crystal & space group & case & method & remark & result & lab value \\
\hline
CaRhSi3 & I4mm & - & r2SCAN meta-GGA & - & crystal elongation from the Wulff construction 1.19; flatness of the equilibrium crystal habit 1; proportion of the equilibrium particle surface occupied by the dominant facet type 34.2 %; Wulff-averaged surface energy 1.15 J/m^2; formation energy of a 5 nm nanoparticle -0.486 eV atom⁻¹; sphericity of the Wulff shape 0.95 & - \\
triclinic AsSeS$_5$ & P1, #1 & - & r2SCAN+rVV10 & - & magnetic moment 0.0 μB/atom & - \\
monoclinic TlHPO$_3$ & P2$_1$/c, #14 & (100) slab & band alignment (HSE06, as a correction to r2SCAN) & - & HSE06 electron injection barrier from cubic SiC 2.68 eV; HSE06 valence band offset (hole barrier) from cubic SiC -0.39 eV; minimum band offset relative to cubic SiC at the most stable surface (HSE06) -0.39 eV & - \\
2H-TaSe$_2$ & - & - & r2SCAN+rVV10 & - & exfoliation energy per unit area without the van der Waals term 4.62 meV/Å^2 & - \\
monoclinic strontium palladium niobium oxide Sr$_{23}$PdNb$_4$O$_{32}$ & Cm, #8 & (100) slab & r2SCAN meta-GGA & may be polar & surface energy per unit area 0.6 J/m^2 & - \\
orthorhombic chromium carbide Cr$_3$C$_2$ & Cmcm, #63 & - & DFT (PBEsol) & - & density 6.89 g/cm^3; energy relative to the most stable decomposition products 37 meV atom⁻¹; DOS at the Fermi level 0.68 per eV per atom & Cr3C2 (orthorhombic, Pnma): density = 6.68 g/cm³ (X-ray density) \\
orthorhombic In(SH)S & Pmn2$_1$, #31 & - & r2SCAN+rVV10 & - & bulk elastic modulus 58 GPa & - \\
pyrochlore Ca$_2$Ta$_2$O$_7$ & - & - & HSE06 hybrid DFT & - & heat of formation -3.1 eV atom⁻¹ & - \\
tetragonal copper lead arsenide CuPbAs & P4/nmm, #129 & - & r2SCAN meta-GGA & - & heat of formation 0.0 eV atom⁻¹ & - \\
orthorhombic iron vanadium selenide Fe$_2$VSe$_3$ & Cmcm, #63 & (113) slab, slab: large & r2SCAN meta-GGA & - & F adsorption energy (r2SCAN) -0.993 eV & - \\
tetragonal intermetallic Sc$_2$Au$_2$Tl & P4/mbm, #127 & - & r2SCAN+rVV10 & - & shear modulus μ 44 GPa; E-modulus 116 GPa & - \\
tetragonal Zn$_5$Te$_4$Se & I$\bar{4}$, #82 & - & r2SCAN+rVV10 & - & magnetic moment 0.0 μB/atom & - \\
tetragonal intermetallic Rh$_4$In$_3$Ga & P4/mmm, #123 & (104) slab & RPBE & on (104), next to In and Rh & dissociation barrier of adsorbed O$_2$ (RPBE) 0.06 eV; DFT-RPBE energy of side-by-side O$_2$ dissociation products -2.92 eV & - \\
orthorhombic Th$_4$Ge$_3$Sb & Cmmm, #65 & - & RPBE & - & RPBE-calculated oxygen adsorption energy ΔE_O* -1.266 eV & - \\
orthorhombic manganese cobalt silicide Mn$_5$Co$_6$Si & Immm, #71 & (100) slab, slab: large & RPBE & - & RPBE-calculated oxygen adsorption energy ΔE_O* -0.897 eV & - \\
B2 HfRu & Pm$\bar{3}$m, #221 & - & RPA on RPBE's orbitals, for r2SCAN's lowest face & - & γ$_{RPA}$ 2.80 J/m^2 & - \\
cubic CoAsS & P2$_1$3, #198 & - & r2SCAN+rVV10 & - & magnetic moment 0.0 μB/atom & - \\
rhombohedral vanadium manganese silicide V$_3$Mn$_3$Si$_2$ & R3m, #160 & - & r2SCAN meta-GGA & - & largest local moment 1.57 Bohr magnetons; magnetisation μ$_{0M}$ 0.49 T; Fermi-level spin polarization magnitude 100 % & - \\
monoclinic lithium barium lutetium sulfide LiBaLuS$_3$ & C2/m, #12 & - & r2SCAN meta-GGA & - & density 4.89 g/cm^3; energy relative to the most stable decomposition products 23 meV atom⁻¹; atomisation energy per atom 5.00 eV atom⁻¹ & - \\
triclinic In$_3$Al$_8$SbP$_{12}$ & P1, #1 & - & r2SCAN meta-GGA & - & density 3.28 g/cm^3; energy relative to the most stable decomposition products 72 meV atom⁻¹; atomisation energy per atom 3.82 eV atom⁻¹ & - \\
RaCa7Nb8O24(O2)4 & P1 & - & r2SCAN meta-GGA & - & calculated bandgap 3.3 eV & - \\
tetragonal samarium iridium phosphide SmIr$_3$P & I4mm, #107 & - & r2SCAN meta-GGA & - & bulk elastic modulus 221 GPa & - \\
trigonal hafnium zirconium nitride HfZr$_2$N$_3$ & P$\bar{3}$m1, #164 & - & r2SCAN meta-GGA & - & heat of formation -1.9 eV atom⁻¹ & - \\
Yb2Si2O7 & C2/m & - & r2SCAN meta-GGA & - & bulk elastic modulus 156 GPa & bulk modulus = 141 GPa \\